First-principles data

PET-OMAD-S (machine-learned potential) run on Zr₄In₂BO in #164, 6 GPa finished: volume = 17.1 Å³ per atom
PBEsol run on MgTaNbO₆ in #102, +1.5% (001) biaxial strain finished: volume = 11.6 Å³ per atom
LDA run on GaAs, +0.75% (110) biaxial strain finished: volume = 22.5 Å³ per atom [observed: unstrained GaAs (F-43m): volume 22.59 Å³/atom (diffraction)]
EAM (force field) run on Ag₂CuAl in #123, 16 GPa finished: volume = 14.2 Å³ per atom
PET-MAD-S 1.6 (machine-learned potential) run on MoTaSi2 in R-3m finished: volume = 16.2 Å³ per atom
PET-OMat-S (machine-learned potential) run on Hg3Zn3TeS2Se3 in P31m finished: volume = 26.7 Å³ per atom
PBE run on ordered Si₂.₅Ge₀.₅C₂ in #8, +0.5% uniaxial strain parallel to [100] finished: volume = 12.2 Å³ per atom
PET-OMAD-S (machine-learned potential) run on ordered Ge₀.₃Si₀.₇ in #44, -1.5% (001) biaxial strain finished: volume = 20.4 Å³ per atom
rigid-ion Morse (force field) run on ZrTiO4 in Cmmm, +2% uniaxial strain along [100] finished: volume = 11.7 Å³ per atom
PBEsol run on HgS in P63mc, at 12 GPa finished: volume = 22.2 Å³ per atom [observed: HgS (F-43m) at ambient pressure: volume 25.05 Å³/atom (diffraction)]
LDA run on HfTa₂O₆ in #139 finished: volume = 10.1 Å³ per atom
rigid-ion Morse (force field) run on GeSiO4 in Cmmm, +0.8% biaxial strain in the (001) plane finished: volume = 9.0 Å³ per atom
PBE run on ordered Ge₁.₅Si₁.₅N₄ in #44 finished: volume = 9.3 Å³ per atom
MACE-MPA-0 (machine-learned potential) run on GaInO3 in P63/mmc finished: volume = 12.0 Å³ per atom [observed: volume 11.42 Å³/atom (diffraction)]
PBE run on Ni3Hg2Ga in P4/mmm, +1.5% uniaxial strain along [110] finished: volume = 14.8 Å³ per atom
LDA run on MgCdZnO₃ in #8 finished: volume = 12.9 Å³ per atom
PBEsol run on zinc-blende Si₀.₅Ge₀.₅ finished: volume = 21.2 Å³ per atom
MEAM (force field) run on Ti4C3 in R3m, -1% uniaxial strain along [0001] (remark: doubtful: it relaxed to a cell whose proportions differ from the given one's by over 8%) finished: volume = 11.9 Å³ per atom
PBE run on TcN in Pm-3m finished: volume = 10.9 Å³ per atom
PET-OMat-S (machine-learned potential) run on LaY3O6 in R3, -1.2% biaxial strain in the (0001) plane finished: volume = 15.3 Å³ per atom
PBEsol run on ordered Si₀.₂₅Ge₁.₇₅Mo in #6, +3% (001) biaxial strain finished: volume = 16.0 Å³ per atom
GFN1-xTB (tight binding) run on In3AlN4 in P3m1 finished: volume = 16.1 Å³ per atom
LDA run on LaCuOSe in #129, +2% (001) biaxial strain finished: volume = 17.1 Å³ per atom [observed: unstrained LaCuOSe (P4/nmm): volume 18.19 Å³/atom (diffraction)]
PBE run on Pd5Hg in P3m1, -1% biaxial strain in the (11-20) plane finished: volume = 16.2 Å³ per atom
PBE run on ordered CsBa₁.₅Sr₁.₅ in #160, -1% uniaxial strain parallel to [0001] finished: volume = 66.5 Å³ per atom
PBE run on ordered SnS₁.₂₅Se₀.₅Te₀.₂₅ in #8 finished: volume = 27.2 Å³ per atom
PBEsol run on TiTa₇Al₂C₆ in #156, -1% (0001) biaxial strain finished: volume = 12.4 Å³ per atom
PET-OMat-S (machine-learned potential) run on RuTiS4 in Cmmm finished: volume = 18.7 Å³ per atom
MACE-MPA-0 (machine-learned potential) run on NbWMo₂Ge₈ in #47, +1% uniaxial strain parallel to [100] finished: volume = 15.9 Å³ per atom
PBE run on LiCu in #221 finished: volume = 12.9 Å³ per atom
CHGNet 0.3.0+D3(BJ) (machine-learned potential) run on alpha-PbO2-type SnO₂ finished: volume = 12.2 Å³ per atom [observed: SnO2 (P42/mnm): volume 11.91 Å³/atom (diffraction)]
PET-OMAD-S (machine-learned potential) run on In₃Al₂N₄Sb in #8 finished: volume = 16.0 Å³ per atom